Calculated properties

We ran r²SCAN on ZnTiN2 [P-4m2] (spin polarisation off) and found that its volume is 11.9 Å³ per atom.
We ran r²SCAN on Ta2Zn4N [P3] and found that its density is 10.84 g/cm³, its energy above competing phases is 76 meV/atom, its cohesive energy is 4.19 eV/atom and its states at Fermi level is 0.28 per eV per atom.
We ran r2SCAN+U+rVV10 on AgCrF7 [P2_1/c] (remark: the magnetic order is undecided) and found that its largest atomic moment is 0.92 μB, its magnetisation is 0.00 T and its lead of parallel spins over the best other order is -23 meV per magnetic atom.
When Cu3Al20Sb21 [P1] is calculated with r²SCAN, the magnetic moment is 0.00 μB per atom.
We ran r²SCAN on MnNi3 [I4/mmm] (remark: the magnetic order is undecided) and found that its magnetic moment is 1.41 μB per atom. As measured, MnNi3 (Cu3Au type, Pm-3m) has a saturation moment per atom of 1.1 μB (0 K, ordered).
When blossite (Cu2V2O7) is calculated with r2SCAN+U, the largest atomic moment is 0.71 μB, the magnetisation is 0.00 T and the lead of parallel spins over the best other order is -3 meV per magnetic atom. In the lab, it shows an ordered moment of 0.93 μB (for Cu, neutron diffraction).
We ran r²SCAN on Nb3N2 [P6322] and found that its formation energy is -1.11 eV per atom.
When Sr3YGaN4 [P-1] (spin polarisation off) is calculated with r²SCAN, the density is 5.03 g/cm³ and the cohesive energy is 4.43 eV/atom.